AlB5P6 (Amm2), at 2 GPa
functional: GFN1-xTB (tight binding)
atomic volume: 16.2 Å^3/atom

WHfO4 (No. 65), +2.4% biaxial strain in the (001) plane, other dimensions held
functional: DFT-PBE
average nearest-neighbor distance ⟨dNN⟩: 2.080 angstrom
shortest W–X distance (X in the first shell): 2.068 angstrom
maximum first-shell bond length around tungsten: 2.091 angstrom

InGa4AlN6 (No. 8)
functional: DFT-PBE
electron band mass: 0.15 m₀

KAlZr2O6 (No. 38)
functional: DFT-PBEsol
electron band mass: 0.63 m₀

VSe (Cmcm)
functional: DFT-PBEsol
a: 3.785 angstrom
unit-cell edge length b: 5.970 angstrom
c-axis lattice parameter: 5.942 angstrom
calculated density: 6.426 g/cm^3
average nearest-neighbor distance ⟨dNN⟩: 2.555 angstrom
shortest V–X distance (X in the first shell): 2.555 angstrom

Ba2TiSnO6 (P4/mmm), +1.6% biaxial strain in the (001) plane
functional: PET-MAD-S 1.6+D3(BJ) (machine-learned potential)
atomic volume: 13.6 Å^3/atom

cubic Li2S, +3.6% biaxial strain in the (110) plane
functional: DFT (LDA)
lowest zone-center optical phonon frequency (negative if imaginary): 290.9 cm⁻¹
mean clamped-ion dielectric constant: 3.979

TaNbC2 (No. 164), on the lattice of TaMoC2
functional: DFT-PBE
lowest zone-center optical phonon frequency (negative if imaginary): -43.62 cm⁻¹

8H-SiC, -4.5% uniaxial strain along [0001], other dimensions held
functional: DFT (LDA)
hole effective mass mh* harmonically averaged over directions: 0.549 m₀
strain energy: 38.46 meV per atom
longitudinal stress in uniaxial tension (+) or compression (−): -27.73 GPa
experiment: unstrained SiC (α, hexagonal, P63mc): hole mass = 1 m_e

HfZrC2 (No. 123)
functional: PET-MAD-S 1.6 (machine-learned potential)
atomic volume: 12.8 Å^3/atom

GeTiO4 (P-6m2), on the lattice of GeSiO4
functional: LAK
computed electronic band gap: 5.37 eV

Cr3TiN (No. 166)
functional: MACE-MPA-0 (machine-learned potential)
remark: doubtful
Debye temperature from elastic wave velocities: 440.6 K

face-centered cubic Pt
functional: EAM (force field)
longitudinal wave velocity of the polycrystalline aggregate: 4.111 km/s
polycrystalline transverse sound velocity: 1.700 km/s
Debye temperature from elastic wave velocities: 231.9 K
experiment: longitudinal speed of sound = 3.96 km/s (polycrystal, 293 K), transverse speed of sound = 1.67 km/s (298 K), Debye temperature = 234 K (0 K)

NbMoSe2Te2 (No. 187)
functional: DFT-PBE
remark: doubtful: the average over energy may be far from the value at the Fermi level itself, and can even change the other way
density of states within about 0.2 eV of the Fermi energy: 0.813 states/eV per atom

Mg3ZnSe4 (No. 123)
functional: DFT (LDA)
lowest zone-center optical phonon frequency (negative if imaginary): -31.77 cm⁻¹

hexagonal ZnTe (No. 186)
functional: PET-MAD-S 1.6 (machine-learned potential)
isotropic shear modulus μ (Hill approximation): 24.05 GPa
Hill Young's modulus EH: 61.62 GPa
elastic stiffness coefficient c11: 81.39 GPa
elastic stiffness coefficient c12: 33.19 GPa
elastic stiffness coefficient c13: 24.53 GPa
elastic stiffness coefficient c33: 95.07 GPa
experiment: ZnTe (F-43m): shear modulus = 23.5 GPa, Young's modulus = 61.3 GPa (bulk sample, nanoindentation)

BaCu2O2 (No. 141), -4.5% biaxial strain in the (100) plane
functional: LDA+U
computed direct band gap: 1.295 eV

kesterite Cu2ZnSnSe4 (I-4)
functional: RPBE+D3
formation energy per atom: -0.39 eV/atom
experiment: formation enthalpy = -392 kJ/mol (calorimetry of direct synthesis from the elements)

InS, 2D sheet, +1% biaxial strain in its plane
functional: DFT-r2SCAN
computed direct band gap: 2.558 eV

Mg4VN4 (P-43m)
functional: optB88-vdW
net spin moment: 0.11 μB/atom

W2Se3Te, 2D sheet, +0.75% uniaxial strain in its plane, at right angles to a shortest lattice vector
functional: PBE0@PBE
remark: doubtful
ionisation energy: 5.73 eV

BiI3 (No. 162)
functional: DFT-r2SCAN
remark: doubtful: it includes the strain energy of another functional's geometry
formation energy per atom: -0.70 eV/atom
experiment: BiI3 (AsI3 type, R-3): formation enthalpy = -36 kcal/mol (298 K)

B2 WMo, -1.5% uniaxial strain along [111]
functional: DFT-PBE
computed electronic band gap: 0.00 eV

Al2Ga2P3As (No. 6), at 2 GPa
functional: HSE06@PBE
computed direct band gap: 2.138 eV

SnHg3Se2Te2 (No. 6)
functional: DFT (LDA)
density of states within about 0.2 eV of the Fermi energy: 0.418 states/eV per atom

AgCu3As4S4 (No. 6), -2% biaxial strain in the (001) plane
functional: DFT-PBEsol
a: 5.384 angstrom
unit-cell edge length b: 3.718 angstrom
c-axis lattice parameter: 11.64 angstrom
calculated density: 5.176 g/cm^3
average nearest-neighbor distance ⟨dNN⟩: 2.272 angstrom
shortest Cu–X distance (X in the first shell): 2.238 angstrom

K6ZnTe4 (P63mc)
functional: PET-OMat-S (machine-learned potential)
lowest zone-center optical phonon frequency (negative if imaginary): 38.70 cm⁻¹

SiO2 (P6222), -1% biaxial strain in the (10-10) plane
functional: MACE-MPA-0 (machine-learned potential)
atomic volume: 13.8 Å^3/atom
experiment: unstrained SiO2 (P6222): volume = 13.23 Å³/atom (diffraction)

SnSi5 (No. 156), -1% biaxial strain in the (0001) plane
functional: DFT (LDA)
atomic volume: 21.4 Å^3/atom

WMoC (No. 119), -0.8% uniaxial strain along [110]
functional: SevenNet-l3i5 (machine-learned potential)
strain energy: 0.435 meV per atom
longitudinal stress in uniaxial tension (+) or compression (−): -1.424 GPa

NbBr4 (No. 12), +4.5% biaxial strain in the (100) plane
functional: r2SCAN+D3(BJ)
atomic volume: 30.0 Å^3/atom
experiment: unstrained NbBr4 (C2/m): volume = 28.93 Å³/atom (298 K, diffraction)

LuNi2Si2 (No. 139), -2% biaxial strain in the (001) plane
functional: DFT-r2SCAN
atomic volume: 14.0 Å^3/atom